scandium hafnium palladium germanide Sc₂HfPd₃Ge₃ [No. 38], neutral Va(Ge) (next to 2 Hf, 3 Pd and 4 Sc), cell size N_atoms = 36
functional: DFT-PBEsol
density of states within about 0.4 eV of the Fermi energy: 0.571 states/eV per atom

Ti2Co2In [P4/mbm], (101) surface, 10.7 Å film
functional: DFT-PBEsol
γ_surf: 2.04 J/m^2

palladium bismuth sulfide Pd₃Bi₂S₂ [No. 12]
functional: DFT-PBEsol
density of states within about 0.4 eV of the Fermi energy: 0.337 states/eV per atom

Mg-Pd-In compound Mg₃PdIn, film, in (001) orientation,, ≈9-Å-thick layer with the outermost In substituted by Al, indices in the ordered crystal's lattice basis
functional: TM
workfunction: 3.80 eV

La₂Fe₄AsPN₂ [No. 38]
functional: DFT-PBEsol
remark: doubtful: it relaxed to a cell whose proportions differ from the given one's by over 8%
atomic volume: 13.5 A^3/atom

Ca₂B₂SiO₇ (100) surface [No. 113], 3.5 Å thick
functional: hybrid DFT (HSE06)
mean nearest-neighbor separation: 1.535 Å
z_max − z_min of the slab's atomic positions: 2.493 Å
shortest interatomic contact: 1.313 Å

Mo2Ru2CN [Pm], neutral N-on-Ru antisite (next to 2 C and 1 N), 36-atom cell, from the pure elements
functional: DFT (r2SCAN)
E_form: 1.35 eV

Li4Ti4Pt4Al3Ga [I4mm]
functional: DFT-PBEsol
ΔE_f: -0.53 eV/atom

tetragonal double perovskite Cs₂AgAuCl₆ (100) surface, 14.4 Å thick
functional: DFT (r2SCAN)
IP: 6.33 eV

Hf-V-Mo compound Hf₃V₈Mo [No. 8], neutral Va(Hf) (next to 3 Hf, 1 Mo and 12 V), cell size N_atoms = 36
functional: DFT-PBEsol
remark: doubtful: it relaxed to a cell whose proportions differ from the given one's by over 8%
density of states within about 0.4 eV of the Fermi energy: 1.404 states/eV per atom

barium yttrium bismuth sulfide Ba₂Y₂Bi₂S [No. 139], (100) face, 10.3 Å thick
functional: PET-OMat-S (machine-learned potential)
γ_surf: 0.42 J/m^2

BiSbSSeTe [No. 12]
functional: PBEsol+D3
remark: doubtful: it includes the strain energy of another functional's geometry
enthalpy of mixing ΔH_mix from the C2/m end members Sb₂SSeTe and Bi₂SSeTe: -6.855 meV per atom

Cs2NaBiCl6 [Fm-3m], neutral Cl vacancy, 30-atom cell
functional: r²SCANh
theoretical widest gap in the density of states around E_F: 2.101 eV
theoretical HOMO-LUMO energy gap ΔE_HL: 1.667 eV
net spin magnetization integrated over the cell: 1 μ_B
largest atomic spin magnetic moment: 0.358 μ_B
experiment: undoped Cs2NaBiCl6 (Fm-3m): optical gap = 3.42 eV (UV-vis absorption)

Au2Zn2In [I4/mmm], neutral Au-on-Zn antisite, 25-atom cell, from the pure elements
functional: hybrid DFT (HSE06)
remark: doubtful: it includes the strain energy of another functional's geometry
E_form: 0.26 eV

ordered Mg₀.₇₅Zn₀.₂₅O (010) surface [No. 8], 4.9 Å thick
functional: HISS
theoretical band gap: 4.80 eV

BiRu2AlO6 [R3], In substituting for Al, 1 in 4
functional: hybrid DFT (HSE06)
density of states within about 0.4 eV of the Fermi energy: 0.142 states/eV per atom
spin polarization near the Fermi level: -53.62 %
net spin magnetization integrated over the cell: 8 μ_B
largest atomic spin magnetic moment: 1.237 μ_B

cubic Laves phase NbCr₂, Fe(Cr), 1-in-16 replacement
functional: DFT (r2SCAN)
density of states within about 0.4 eV of the Fermi energy: 1.107 states/eV per atom

copper zirconium sulfide Cu₄ZrS₄ [No. 121], (001) face, 21.4 Å thick
functional: DFT-PBEsol
electron affinity χ: 4.63 eV

niobium tungsten selenide Nb₄WSe₁₀ [No. 8], neutral Va(Se) (site 6 of 10), cell size N_atoms = 45
functional: r²SCAN+rVV10
density of states within about 0.4 eV of the Fermi energy: 0.568 states/eV per atom

Mg-La-Ag compound MgLaAg [No. 157], Pt(Ag) (next to 3 La and 6 Mg), 1-in-9 replacement
functional: hybrid DFT (HSE06)
density of states within about 0.4 eV of the Fermi energy: 0.770 states/eV per atom

ordered Hf₁.₅Ti₀.₅CN [No. 12], neutral Nᵢ, cell size N_atoms = 48
functional: rev-vdW-DF2
density of states within about 0.4 eV of the Fermi energy: 0.285 states/eV per atom

Ba-Pd-Cu-Zn compound Ba₄PdCuZn₂ [No. 187], Ga(Zn) (next to 3 Pd), 1-in-8 replacement
functional: DFT (r2SCAN)
energy of substitution: -0.39 eV

CaYAgS3 [C2/m], P substituting for S (next to 4 Ag and 2 Y), 1 in 18
functional: DFT (r2SCAN)
unit cell dimension a: 17.31 Å
lattice parameter b: 3.869 Å
lattice constant c: 8.111 Å
mean dopant–neighbour distance over the 6 closest atoms: 2.586 Å
volume change per atom: -0.455 %

MgCu2SiTeS3 [Pmn21]
functional: hybrid DFT (HSE06)
ΔE_f: -0.69 eV/atom